Task: estimate the HSE06 hybrid DFT result for InCrO$_2$ (#166).
Answer: volume 12.6 Å³ per atom

Task: estimate the r2SCAN meta-GGA result for ordered GaP$_{0.5}$As$_{0.25}$Sb$_{0.25}$ (#25).
Answer: mean electron mass 0.10 electron masses

Task: estimate the PBEsol+DMFT result for hexagonal zinc metatitanate.
Answer: largest lasting moment of a d shell in the paramagnet 0.033 μB and largest instantaneous moment of a d shell 1.173 μB

Task: estimate the HSE06+D3 result for PtN$_2$O$_2$ (#166) ((0001)-plane biaxial strain: +3%) (remark: doubtful: two programs disagree under rev-vdW-DF2).
Answer: lattice constant c 23.97 Å

Q: What does MS1 give for defect chalcopyrite zinc aluminum selenide?
A: The computed smallest direct gap is 2.861 eV.
In experiments on it, the band gap is 3.52 eV (13 K, optical energy gap).

Task: estimate the HSE06 hybrid DFT result for BeCu2GeS4 (I-42m).
Answer: energy of formation -0.61 eV per atom

Task: estimate the SevenNet-0 (machine-learned potential) result for Ce$_2$AuZnSi$_2$ (#187).
Answer: lowest optical phonon at the zone centre (negative if imaginary) 65.20 cm⁻¹

Task: estimate the r2SCAN meta-GGA result for ordered BeSn$_{0.5}$Si$_{0.5}$P$_2$ (#82).
Answer: energy of formation -0.36 eV per atom

Q: What does HSE06 hybrid DFT give for Bi2O2Te (I4/mmm) (+1.6% biaxial strain in the (110) plane) (remark: without LO-TO splitting)?
A: The top optical phonon is 407 cm⁻¹.

Q: What does r2SCAN meta-GGA give for Mg$_2$Cd$_3$ZnS$_6$ (#21)?
A: The hole mass (harmonic mean over directions) is 0.506 m_e.

Q: What does HSE06 hybrid DFT give for NaCa2SbO (P4/mmm)?
A: The volume is 21.3 Å³ per atom.

Q: What does DFT (PBEsol) give for LaNbO4 (F-43m)?
A: The energy of formation is -2.93 eV per atom.

Task: estimate the HSE06 hybrid DFT result for tantalum carbide (#189) (constrained to the TaN lattice).
Answer: lowest optical phonon at the zone centre (negative if imaginary) 109.8 cm⁻¹

Q: What does r2SCAN meta-GGA give for monoclinic ordered LiAlSe₁.₅Te₀.₅ (#5)?
A: The mean electron mass is 0.37 electron masses.

Task: estimate the OFR2 result for ZrCoNiSi$_2$ (#119) (+1% [001] uniaxial strain).
Answer: density of states within about 0.2 eV of the Fermi level 0.522 states/eV per atom, spin polarisation near the Fermi level 12.91 %, largest spin moment on one atom 0.621 μB, energy relative to the unstrained cell 0.875 meV/atom and uniaxial stress, positive in tension 2.170 GPa

Q: What does r2SCAN meta-GGA give for Sr4CdHgP2As2 (Pm)?
A: The density is 4.859 g/cm³, the mean distance to the nearest neighbour is 2.714 Å, the lattice constant a is 7.838 Å, the lattice constant b is 4.321 Å, the lattice constant c is 9.185 Å and the β of the conventional cell is 105.9 °.

Q: What does r2SCAN meta-GGA give for SiC (I212121) (at 15 GPa)?
A: The lowest optical phonon at the zone centre (negative if imaginary) is 239.9 cm⁻¹.

Q: What does r2SCAN meta-GGA give for Mg5Zn2O7 (I4/mmm) (at 5 GPa)?
A: The volume is 9.2 Å³ per atom.

Q: What does HSE06 hybrid DFT give for trigonal ZnGeS₂ (P3m1)?
A: The computed band gap is 2.03 eV.

Q: What does r2SCAN meta-GGA give for ScInS$_2$ (#160)?
A: The volume is 22.8 Å³ per atom.

Task: estimate the DFT (PBEsol) result for V$_3$P (#223).
Answer: energy of formation -0.74 eV per atom

Task: estimate the r2SCAN+SOC result for Ba2LaTaO6 (R-3) (+2.4% biaxial strain in the (10-10) plane, other dimensions held).
Answer: computed band gap 4.02 eV

Q: What does vdW-DF2 give for Ba$_2$In$_6$BiSb (#38)?
A: The volume is 39.9 Å³ per atom.

Task: estimate the PET-MAD-S 1.6 (machine-learned potential) result for MoPt (#187) (remark: without LO-TO splitting).
Answer: top optical phonon 198 cm⁻¹